In the lab, As2CaMg2 (P-3m1) shows a volume of 23.26 Å³/atom (diffraction). When As<sub>2</sub>CaMg<sub>2</sub> [P-3m1] is calculated with DFT (PBEsol), the mean atomic volume is 22.9 Å³/atom.

We ran HISS on Hf<sub>3</sub>O [R-3c] and found that its mean atomic volume is 17.2 Å³/atom.

Experimentally, HfO4Si (I41/amd) has a thermal conductivity of 11 W/(m K) (polycrystal, 295 K) and a thermal conductivity of 13.3 W/(m K) (polycrystal, 97.6% dense, 303 K, laser flash and hot disk). We ran PET-MAD-S 1.6 (machine-learned potential) on reidite-type HfO<sub>4</sub>Si and found that its directionally averaged lattice thermal conductivity κ<sub>L</sub> at 300 K is 14.83 W/m-K, its κ<sub>L</sub> perpendicular to c at 300 K is 17.43 W/m-K, its κ<sub>L</sub>,c(300 K) is 9.621 W/m-K and its mean phonon thermal conductivity κ<sub>ph</sub> at 300 K, excluding phonon-isotope scattering is 14.93 W/m-K.

We ran PET-OMat-S (machine-learned potential) on Cu<sub>4</sub>NbZn [F-43m] and found that its longitudinal wave velocity of the polycrystalline aggregate is 4.848 km/s, its v<sub>t</sub> (polycrystal) is 2.345 km/s and its elastic Debye temperature θ<sub>D</sub> is 330.7 K.